Computed values

Calculations on orthorhombic CrCo$_6$Al$_5$ (space group Cmmm, no. 65) with r²SCAN yield a shear modulus of elasticity of 113 GPa, an elastic modulus (E) of 281 GPa, a Poisson ratio of 0.25, a density of 6.55 g cm⁻³, a bulk modulus −V(∂P/∂V) of 186 GPa and an elastic anisotropy index Aᵁ of 0.98. With GW (G0W0@r2SCAN), we obtain for tetragonal B$_2$AsP (space group I$\bar{4}$2d, no. 122) a calculated direct gap E$_g$^dir of 2.23 eV, a QP weight at the VBM of 0.80, a quasiparticle residue at the bottom of the conduction band of 0.81, a calculated E$_g$^SOC of 2.01 eV and a calculated minimum direct band gap with spin-orbit coupling of 2.21 eV. With r2SCAN+U+rVV10, we obtain for monoclinic Rb$_2$KMnCl$_6$ (space group P2$_1$/c, no. 14) a distance to the convex hull of 34 meV per atom and a density of 2.73 g cm⁻³. With r2SCAN+rVV10, we obtain for MnZrS4 (space group P2/m) a c-axis hole mass m$_h$,c of 0.50 m_0, an effective mass of holes in the b direction of 1.8 m_0 and a hole effective mass along the a axis of 2.0 m_0. Calculations on orthorhombic CaLaPt$_{10}$ (space group Pmmm, no. 47) with r²SCAN yield a resistivity × MFP, worst axis of 15.0 ×10⁻¹⁶ Ω m². Calculations on Sc2CuB6 (space group Pbam) with r²SCAN yield a Sc 3d contribution to N(E$_F$) in states per eV per Sc atom of 0.43, a Cu 3d contribution to N(E$_F$) in states per eV per Cu atom of 0.34 and a B 2p contribution to N(E$_F$) in states per eV per B atom of 0.21. Calculations on triclinic ThP$_4$O$_{12}$ (space group P$\bar{1}$, no. 2) with r2SCAN shifted to the HSE06 gap yield a direct absorption edge (α = 1 μm⁻¹) of 7.71 eV, a calculated optical absorption onset relative to E$_g$ of 0.02 eV, a direct absorption edge (α = 10 μm⁻¹) of 7.88 eV, a direct absorption coefficient at 589 nm of 0.00 per μm and a maximum theoretical PV efficiency for a 0.5-micrometer-thick absorber (direct absorption only) of 0.0 %. With r2SCAN+rVV10 shifted to the HSE06 gap, we obtain for K5PaS5 (space group C2/m) a direct absorption edge (α = 1 μm⁻¹) of 3.24 eV, a calculated optical absorption onset relative to E$_g$ of 0.05 eV, a direct absorption edge (α = 10 μm⁻¹) of 3.27 eV, a direct absorption coefficient at 589 nm of 0.00 per μm and a maximum theoretical PV efficiency for a 0.5-micrometer-thick absorber (direct absorption only) of 2.6 %. With r²SCAN, we obtain for K4Mo3O7(O2)4·2H2O (space group P-1) an electron mass 13° off the c-axis of 23 m_0 and a conduction-band effective mass 12° off the bc-plane normal of 37 m_0. Calculations on orthorhombic VCoNiRh (space group Pmmm, no. 47) with r²SCAN yield a Rh-site V$_{zz}$ of -5.14 ×10²¹ V/m² and an EFG asymmetry parameter η at the Rh site of 0.04. Calculations on orthorhombic MgRhPt$_2$ (space group Cmmm, no. 65) with r²SCAN yield a DOS(E$_F$) of 0.74 per eV per atom. Calculations on orthorhombic Hf$_6$Co$_5$Ni (space group Immm, no. 71) with r²SCAN yield an electronic density of states N(E$_F$) with SO coupling of 0.52 per eV per atom and an atomization energy per atom with SOC of 5.72 eV/atom. With r²SCAN, we obtain for tetragonal Ni$_2$PdPtGe$_2$ (space group P4mm, no. 99) a real dielectric function ε$_1$(633 nm) of 0.14 and an imaginary permittivity ε″ at 633 nm of 19. With r²SCAN, we obtain for hexagonal Zr$_3$CoNiCuAl$_3$ (space group P$\bar{6}$, no. 174) (remark: metallic, and in good metals electrons carry most of the heat) a ratio of bulk to shear moduli (K/G) of 1.80, a longitudinal acoustic velocity of 6.26 km/s, a transverse sound velocity of 3.53 km/s, a mean sound velocity v$_m$ of 3.93 km/s, a Debye characteristic temperature of 464 K and a minimum lattice thermal conductivity of 1.2 W/m-K. Calculations on hexagonal Y$_{10}$Ga$_3$Te$_3$ (space group P$\bar{6}$2m, no. 189) with r²SCAN yield a DOS(E$_F$) of 0.59 per eV per atom. Calculations on Cs3RbMn2Cl8 (space group P-3m1) with r2SCAN+U+rVV10 yield a calculated electronic band gap of 4.6 eV. Calculations on AgPb2PuO6 (space group R3) with r²SCAN yield a VB1–VB2 splitting in the spin channel of the VBM of 0.02 eV. Calculations on zircon-type ScPO$_4$ with r²SCAN yield a Sc 3d orbital occupancy per atom of 1.1, a Sc 3d-band center vs. VBM (occupied states) of -3.32 eV, a P 3p orbital occupancy per atom of 1.0, a P 3p-band center vs. VBM (occupied states) of -5.23 eV, an O 2p orbital occupancy per atom of 5.0 and an O 2p-band center vs. VBM (occupied states) of -2.85 eV. Calculations on monoclinic Pd$_8$Pt$_2$Sn (space group C2/m, no. 12) with r²SCAN yield an elastic constant C$_{46}$ of -4.1 GPa. Calculations on orthorhombic Ba$_2$Si$_5$N$_8$ (space group Pmn2$_1$, no. 31) with GW (G0W0@r2SCAN) yield a calculated electronic band gap of 4.7 eV. Measurements on Ba2Si5N8 (Pmn21) find an optical gap of 4.43 eV (at an unstated temperature, by diffuse reflection, on a powder). Calculations on monoclinic La$_{12}$Co$_5$Pd (space group C2/m, no. 12) with r2SCAN+rVV10 yield a Pd 4d orbital occupancy per atom of 9.1 and a centre of gravity of the occupied Pd 4d states with respect to the Fermi energy of -3.92 eV. With r²SCAN, we obtain for monoclinic La$_3$Ni$_2$Sn$_4$ (space group C2/m, no. 12) a shear modulus of elasticity of 30.7 GPa, an elastic modulus (E) of 80.5 GPa, a Poisson ratio of 0.31, a density of 7.33 g cm⁻³, a bulk modulus −V(∂P/∂V) of 70.0 GPa and an elastic anisotropy index Aᵁ of 1.6. Calculations on orthorhombic Ce$_3$Rh$_4$Si$_4$ (space group Immm, no. 71) with r²SCAN yield a net magnetic moment μ of 0.2 μ_B/atom. Calculations on orthorhombic Ni$_2$RuPt$_3$ (space group Cmmm, no. 65) with r²SCAN yield a NN Ni–Pt separation of 2.63 angstrom and a NN Ru–Ru separation of 2.63 angstrom.